Calculated properties

PBE0@PBE predicts that the AlN (10$\bar{1}$0) surface (film thickness 5.4 Å) has a computed E$_{g}$^dir of 4.556 eV. Measurements on bulk AlN (hexagonal, P63mc) find a band gap of 6.28 eV (0 K).

DFT-LDA gives Ir$_{2}$Sr$_{6}$LiNaO$_{12}$ in R32, rhombohedral (remark: doubtful: it includes the strain energy of another functional's geometry) an excess enthalpy over a mechanical mixture of R$\bar{3}$c LiSr$_{3}$IrO$_{6}$ and R$\bar{3}$c NaSr$_{3}$IrO$_{6}$ of 1.755 meV atom⁻¹.

DFT (PBEsol) predicts that Bi$_{2}$Se$_{3}$ in Pnma, orthorhombic has a lattice parameter along the a axis of 11.72 Å, a length of lattice vector b of 4.106 Å, a c lattice constant of 11.40 Å, a ρ$_{calc}$ of 7.931 g/cm3, a mean nearest-neighbour distance of 2.797 Å and an average bond length from Se to its 3 closest atoms of 2.907 Å. In experiments on it, a = 11.83, b = 4.09, c = 11.62 Å (diffraction, on the paper's own axes). In experiments on Bi2Se3 (R-3m), the density is 7.67 g/cm³.

r2SCAN meta-GGA predicts that Pb-site Hg in rock-salt PbTe (1-in-16 replacement) (remark: doubtful) has an energy of substitution of 1.30 eV.

r2SCAN meta-GGA predicts that ZnCdMg$_{2}$O$_{4}$ in Pm, monoclinic (remark: doubtful: it includes the strain energy of another functional's geometry) has an enthalpy of formation of -2.15 eV atom⁻¹.

HSE06@PBE gives a neutral Si-on-Ge antisite defect in ordered Ge$_{0.1}$Si$_{0.9}$ in R3m, rhombohedral (40-site supercell) a computed largest energy gap near the Fermi level of 1.124 eV and a computed energy of the lowest unoccupied state relative to the highest occupied state of 1.124 eV.

DFT-LDA gives S-site Sb (next to 3 W) in NbWS$_{2}$Se$_{2}$ in P3m1, trigonal (1-in-8 replacement) (remark: doubtful: it includes the strain energy of another functional's geometry) an energy of substitution of 2.40 eV.

DFT (PBEsol) predicts that C substituting for N (next to 6 Ti) in Ti3InN4 in Pm-3m (1 in 16) has a lattice parameter along the a axis of 4.338 Å, a mean dopant-site bond length (CN = 6) of 2.130 Å and a volume change per atom of 0.375 %.

DFT (PBEsol) gives a neutral N vacancy (next to 1 Ga and 3 In) in InGaN2 in P3m1 (36-atom cell, from the pure elements) a defect formation enthalpy ΔH$_{f}$ of 1.53 eV.

optB88-vdW predicts that a neutral Ti monovacancy in ordered Zr$_{0.5}$Ti$_{0.5}$N in P4/mmm, tetragonal (32-site supercell) has an average DOS within approximately ±0.4 eV of the Fermi level of 0.421 states/eV per atom.

r2SCAN+rVV10 predicts that Be3ZnSTeSe2 in Cm has a direction-averaged hole mass m$_{h}$ (harmonic mean) of 0.369 m_e, a G$_{VRH}$ of 45.83 GPa, a polycrystalline Young's modulus (Hill) of 114.2 GPa, a max. Γ phonon freq. (computed cell) of 581.3 cm^-1 and an excess enthalpy over a mechanical mixture of R3m Be$_{3}$ZnSSe$_{3}$ and R3m Be$_{3}$ZnSTe$_{3}$ of 22.86 meV atom⁻¹.

r2SCAN meta-GGA gives Al$_{8}$P$_{3}$As$_{2}$Sb$_{3}$ in Pm, monoclinic an electron band mass of 0.30 m_e.

rev-vdW-DF2 gives Hf$_{3}$SeS$_{5}$ in P31m, trigonal a direction-averaged hole mass m$_{h}$ (harmonic mean) of 0.604 m_e, a G$_{VRH}$ of 29.30 GPa, a polycrystalline Young's modulus (Hill) of 71.42 GPa, a max. Γ phonon freq. (computed cell) of 323.8 cm^-1, an excess enthalpy over a mechanical mixture of P$\bar{3}$m1 HfSe$_{2}$ and P$\bar{3}$m1 HfS$_{2}$ of 2.256 meV atom⁻¹ and a Poisson's ratio (Voigt–Reuss–Hill average) of 0.218.

MACE-MPA-0 (machine-learned potential) predicts that ordered AlSb$_{0.75}$As$_{0.25}$ in P$\bar{4}$3m, cubic has an average volume per atom of 28.1 A^3/atom.

DFT (PBEsol) gives Al$_{3}$GaSb$_{2}$As$_{2}$ in Pm, monoclinic an average volume per atom of 25.9 A^3/atom.

DFT (PBEsol) gives O-site F (site 2 of 3) in TiZrPb$_{2}$O$_{6}$ in I4mm, tetragonal (doped with 8.33% fluorine) (remark: doubtful) a total magnetization of the cell of 0.500 Bohr magnetons and a largest atomic spin magnetic moment of 0.159 Bohr magnetons.

revPBE gives the Sc$_{2}$AlN$_{3}$ (001) surface in Immm, orthorhombic (film thickness 13.9 Å) a CBM depth below vacuum of 2.10 eV.

DFT (PBE) gives the (110) surface of TiCrN2 in P4/mmm (8.3 Å film) (remark: doubtful: it includes the strain energy of another functional's geometry) a surface energy γ of 1.12 J/m^2.

optB88-vdW gives the Cu$_{2}$Ni$_{2}$Co (110) surface in I4/mmm, tetragonal (film thickness 7.0 Å) an average DOS within approximately ±0.2 eV of the Fermi level of 0.945 states/eV per atom, an electron spin polarization in an energy window around E$_{F}$ of -65.06 % and a largest atomic spin magnetic moment of 1.821 Bohr magnetons.

SCAN predicts that LaB6 in Pm-3m has an average DOS within approximately ±0.2 eV of the Fermi level of 0.123 states/eV per atom.

DFT (PBEsol) gives N-site C in MnLi$_{2}$N$_{2}$ in P$\bar{3}$m1, trigonal (doped with 12.5% carbon) a total magnetization of the cell of 11 Bohr magnetons and a largest atomic spin magnetic moment of 2.449 Bohr magnetons.

DFT (PBEsol) gives the ordered Ga$_{0.5}$Al$_{0.5}$As (010) surface in Cm, monoclinic (film thickness 10.0 Å) a surface energy γ of 0.67 J/m^2.

MACE-MPA-0 (machine-learned potential) gives Al substituting for Cd in CdZn2S3 in P3m1 (1 in 4) an energy of substitution of -0.87 eV.

SevenNet-0 (machine-learned potential) predicts that a neutral Hf monovacancy (site 1 of 2) in Nb$_{2}$TaHf$_{3}$C$_{6}$ in P$\bar{3}$m1, trigonal (supercell size: 36 atoms, reference: pure elements) has a defect formation enthalpy ΔH$_{f}$ of 5.53 eV.